Calculated properties

PBE+D3 gives B3 AlAs a cell volume per atom of 23 Å^3/atom. In experiments on AlAs (F-43m), the volume is 22.67 Å³/atom (diffraction). PBEsol gives Li2TaNbO6 [No. 148] a bulk modulus B of 148 GPa. PBE gives MgZnO2 [No. 115] a Hill shear modulus of 43.83 GPa, a Young's modulus (Voigt–Reuss–Hill average) of 117.3 GPa and a ZnO–MgO mixing energy (F-43m endmembers as reference) of -13.12 meV atom⁻¹. PET-OMat-S (machine-learned potential) gives the (110) facet of vacancy-ordered double perovskite Cs2WCl6 [No. 225] (14.3 Å thick film) a surface energy per unit area of 0.1 J m⁻². LDA predicts that the (110) facet of ScAlN2 [No. 123] (6.4 Å thick film) has a computed VBM–CBM gap of 1.3 eV. r²SCAN gives the (001) facet of rock-salt PbTe [No. 225] (12.9 Å thick film) a valence band maximum below the vacuum level of 4.6 eV. Measurements on PbTe (Fm-3m) find an ionisation energy of 5 eV (sum of gap and electron affinity). PBEsol gives the (010) facet of CuAuTe [No. 63] (13.3 Å thick film) an average nearest-neighbor distance of 2.557 Å, a height difference between the highest and lowest nuclei in the film of 12.46 Å and a min. internuclear distance of 2.477 Å. PET-OMAD-S (machine-learned potential) predicts that a neutral vacancy on the Te sublattice (site 3 of 6) in Mo4SSeTe6 [No. 6] (relative to the pure elements, supercell of 24 atoms) (remark: doubtful: it includes the strain energy of another functional's geometry) has a defect formation energy of 2.5 eV. r²SCAN gives InGa2As3 [Cm] a ρ of 5.392 g cm⁻³, an average nearest-neighbor distance of 2.481 Å, a lattice constant a of 21.34 Å, a unit-cell parameter b of 4.105 Å, a lattice constant c of 7.136 Å and a cell angle beta (conventional cell) of 109.3 °. PBE0@PBE predicts that neutral Si on the As site in chalcopyrite MgSiAs2 (32-site supercell) has a computed energy gap between occupied and unoccupied states of 1.218 eV, a total magnetic moment per cell of 1 μB and a maximum atom-resolved spin moment of 0.175 μB. HSE06@PBE predicts that the (010) surface of In2GaAlAs4 [Cm] (4.2 Å film) has a computed VBM–CBM gap of 2.2 eV. HSE06@PBE gives the (001) facet of HfGeO4 [No. 88] (5.3 Å thick film) a valence band maximum below the vacuum level of 8.7 eV. HSE06@PBE gives the (111) facet of antifluorite Li2Te [No. 225] (3.7 Å thick film) a valence band maximum below the vacuum level of 5.2 eV. PBEsol predicts that AlTaO4 [No. 60] has a cell volume per atom of 10 Å^3/atom. Experiment gives it a volume of 10.06 Å³/atom (diffraction). PBE predicts that neutral W on the Nb site in W2Nb2AsP3 [No. 42] (relative to the pure elements, supercell of 24 atoms) (remark: doubtful: it includes the strain energy of another functional's geometry) has a defect formation energy of 1.3 eV. revPBE+D3(BJ) predicts that a P substitutional on S in HgCdSTe [No. 115] (1 out of 8) (remark: doubtful: it includes the strain energy of another functional's geometry) has a substitution energy E_sub of 1.7 eV. rigid-ion Morse (force field) predicts that Ti2SnO6 [C222] has a cell volume per atom of 21 Å^3/atom. HSE06@PBE gives a neutral vacancy on the O sublattice in ferroelectric LiTaO3 [No. 161] (40-site supercell) a computed width of the largest electronic gap close to EF of 3.943 eV and a computed energy gap between occupied and unoccupied states of 1.281 eV. In experiments on undoped LiTaO3 (R3c), the band gap is 4.53 eV (powder, diffuse reflectance). EAM (force field) predicts that W3Mo2 [No. 12] has a cell volume per atom of 16 Å^3/atom. HSE06+D3(BJ) gives WZ InP a computed width of the largest electronic gap close to EF of 1.436 eV and a computed energy gap between occupied and unoccupied states of 1.436 eV. When InP (P63mc) is measured, the band gap is 1.42 eV (nanostructure, 300 K, photoluminescence). PBE+D3(BJ) gives a two-dimensional (2D) nanosheet of ReSTe [No. 186] (number of layers: 1) a computed VBM–CBM gap of 0.0 eV. PBE+D3(BJ) gives a two-dimensional (2D) nanosheet of ZrSeTe [No. 156] (number of layers: 1) an average nearest-neighbor distance of 2.754 Å, a distance between the outermost atomic planes of 3.407 Å and a lattice constant a of 3.828 Å. HSE06 gives the (11-20) surface of Ga2AlN3 [P3m1] (9.5 Å film) a computed VBM–CBM gap of 3.0 eV. As measured, Ga2AlN3 (alloy, P63mc) has a band gap of 4.09 eV (film, photoluminescence peak). LDA gives ZrNbC2 [No. 166] a near-Fermi-level density of states (DOS, window half-width ≈ 0.4 eV) of 0.306 states/eV per atom. r²SCAN gives a thin (0001)-oriented layer of CaMg2Sb2 (with a thickness of about 8 Å) a conduction band minimum below the vacuum level of 2.3 eV. PET-OMat-S (machine-learned potential) predicts that beta-Sn3N4 [P63/m] has a single-crystal elastic constant C44 of 20.20 GPa, a polycrystalline Poisson's ratio ν (Hill average) of 0.376, an empirical-model Hv of 4.478 GPa, a longitudinal acoustic velocity (polycrystalline average) of 5.113 km s⁻¹, a polycrystalline transverse sound velocity of 2.280 km s⁻¹ and an elastic-constant Debye temperature TD of 297.1 K. In the lab, Sn3N4 (Fd-3m) shows a Vickers hardness of 11 GPa (load 1 N). TPSS gives the (111) facet of antifluorite K2S (12.7 Å thick film) a valence band maximum below the vacuum level of 3.2 eV. PBEsol predicts that InGaS3 [No. 155] has a heat of formation of -0.6 eV/atom. r²SCAN gives the (001) surface of LaNiBN [P4/nmm] (22.1 Å film) a surface energy per unit area of 0.9 J m⁻². PBE predicts that a neutral vacancy on the vanadium sublattice in VNbO4 [No. 51] (24-site supercell) has a mean outward displacement of first-shell atoms from the defect site of 0.216 Å and a maximum host-atom displacement of 0.389 Å. PBEsol gives an O substitutional on C in rock-salt TiC (1 out of 16) a near-Fermi-level density of states (DOS, window half-width ≈ 0.4 eV) of 0.193 states/eV per atom. PBEsol predicts that a neutral native Na interstitial in NaCaHSiO4 [No. 4] (32-site supercell) has a maximum host-atom displacement of 1.267 Å.